Compound & Space group & Case & experiment & Theory & Remark & Result \\
\hline
alpha-cobalt(II) iodide & - & geometry from r2SCAN+U with rVV10 dispersion & - & G0W0 from HSE06 with spin-orbit coupling & - & theoretical bandgap energy 3.26 eV \\
SnP2S6 & R3 & - & - & r²SCAN+rVV10 & - & cell volume per atom 22.6 Å³/atom \\
tetragonal iron telluride & P4/nmm & - & FeTe (P63/mmc): volume = 17.67 Å³/atom (diffraction) & rVV10 & - & cell volume per atom 23.3 Å³/atom \\
elpasolite cesium silver bismuth bromide & - & - & - & r²SCAN+D4 & the highest of several & νLO(Γ) 178 cm^-1 \\
Cr2AlC MAX phase & P63/mmc & - & a = 2.858, c = 12.818 Å (polycrystal) & r²SCAN+rVV10 & - & lattice parameter along the a axis 2.845 Å; c-axis lattice parameter 12.768 Å \\
rock-salt ThC & Fm-3m & - & a = 5.34 Å (fcc) & rVV10 & - & lattice parameter along the a axis 5.402 Å \\
alpha-Bi2O3 & P21/c & - & a = 5.849, b = 8.164, c = 7.504 Å (alpha, monoclinic, 300 K, synchrotron powder XRD, on the paper's own axes) & r²SCANh & - & lattice parameter along the a axis 5.843 Å; cell parameter along the b axis 8.248 Å; c-axis lattice parameter 7.518 Å; interaxial angle β 113.07 ° \\
RbAuI3 & C2/m & on the r2SCAN+rVV10 structure & - & evGW0 & - & theoretical Eg (direct) 1.33 eV \\
titanium aluminum carbide 312 MAX phase & - & - & - & RPBE & - & elastic stiffness constant C33 284 GPa; elastic stiffness constant C44 114 GPa; elastic stiffness constant C66 134 GPa \\
tolbachite (copper(II) chloride) & - & - & - & PBE & in its own antiferromagnetic order & net magnetization 0.00 μB per atom \\
chalcopyrite silver gallium selenide & - & - & volume = 24.42 Å³/atom (diffraction) & B3LYP & - & cell volume per atom 26.5 Å³/atom \\
sodium iodide & Fm-3m & - & zone-centre LO phonon = 170 cm⁻¹ (NaCl structure, 100 K, inelastic neutron scattering) & HSE06 & - & highest vibrational frequency at Γ including longitudinal-transverse optical splitting 168 cm^-1; νLO(Γ) 168 cm^-1 \\
rhombohedral chromium tribromide & - & - & volume = 25.74 Å³/atom (diffraction) & r²SCANh & - & cell volume per atom 28.2 Å³/atom \\
melilite-type Sr2CdGe2OS6 & - & - & - & LAK & - & formation energy from the elements -1.45 eV atom⁻¹ \\
Zr2Ag & I4/mmm & - & volume = 21.08 Å³/atom (diffraction) & B3LYP & - & cell volume per atom 22.1 Å³/atom \\
wolframite-type MgWO4 & P2/c & - & bulk modulus = 160 GPa (wolframite, powder, high-pressure x-ray diffraction) & HSE06+D3 & - & bulk modulus B 158 GPa \\
Mn2Mo3O8 & P63mc & at the r2SCAN+U geometry & - & TASK & - & theoretical Eg (direct) 1.69 eV \\
double perovskite Ca2AlTaO6 & - & - & - & HSEsol & - & ε_inf 3.84 \\
strontium hydroxide & Pnma & - & - & B3LYP & - & lattice parameter along the a axis 10.186 Å; cell parameter along the b axis 3.968 Å; c-axis lattice parameter 6.138 Å \\
rutile MnF2 & P42/mnm & - & formation enthalpy = -189 kcal/mol (single crystal, 298 K) & BEEF-vdW & - & formation energy from the elements -2.63 eV atom⁻¹ \\
SrMgSnSe4 & Fdd2 & - & a = 21.76, b = 21.858, c = 13.406 Å (293 K, diffraction, on the paper's own axes) & PBE0 & - & lattice parameter along the a axis 21.936 Å; cell parameter along the b axis 22.158 Å; c-axis lattice parameter 13.472 Å \\
type-I clathrate Ba4Cu3Ge20 & - & - & a = 10.676 Å (diffraction) & r²SCAN+rVV10 & - & lattice parameter along the a axis 10.637 Å \\
Nb2CAs MAX phase & P63/mmc & - & - & r2SCAN & without LO-TO splitting & top zone-centre optical mode 597 cm^-1 \\
K3Ta2AsSe11 & Cc & - & - & PBE & - & formation energy from the elements -0.73 eV atom⁻¹ \\
cubic barium fluoride & - & - & a = 6.2 Å (cF12) & HSEsol & - & lattice parameter along the a axis 6.127 Å \\
Rb4Ge(P2Se6)2 & Pca21 & - & a = 14.188, b = 7.357, c = 24.291 Å (293 K, diffraction, on the paper's own axes) & revPBE+D3 & - & lattice parameter along the a axis 14.015 Å; cell parameter along the b axis 7.170 Å; c-axis lattice parameter 24.081 Å \\
SrHI3O9 & P21/c & on the r2SCAN structure & - & HSE06 & - & theoretical bandgap energy 4.59 eV \\
half-Heusler lithium zinc phosphide & - & structure from r2SCAN relaxation & band gap = 2.04 eV (half-Heusler) & HSE06 with spin-orbit coupling & - & theoretical bandgap energy 1.87 eV \\
cesium sulfate & Pnma & - & a = 8.218, b = 6.244, c = 10.916 Å (diffraction, on the paper's own axes) & vdW-DF3-opt2 & - & lattice parameter along the a axis 8.190 Å; cell parameter along the b axis 6.205 Å; c-axis lattice parameter 10.860 Å \\
rocksalt silver fluoride & - & - & zone-centre TO phonon = 176 cm⁻¹ (low temperature) & PET-OMAD, harmonic, on a structure that the potential relaxed and DFT didn't & without LO-TO splitting & top zone-centre optical mode 201 cm^-1 \\
NaBa2Cu3S5 & C2/m & - & - & optB88-vdW & - & formation energy from the elements -1.13 eV atom⁻¹ \\
TlAsSe2 & P21/c & - & - & revTPSS & - & lattice parameter along the a axis 6.309 Å; cell parameter along the b axis 23.470 Å; c-axis lattice parameter 12.192 Å; interaxial angle β 105.19 ° \\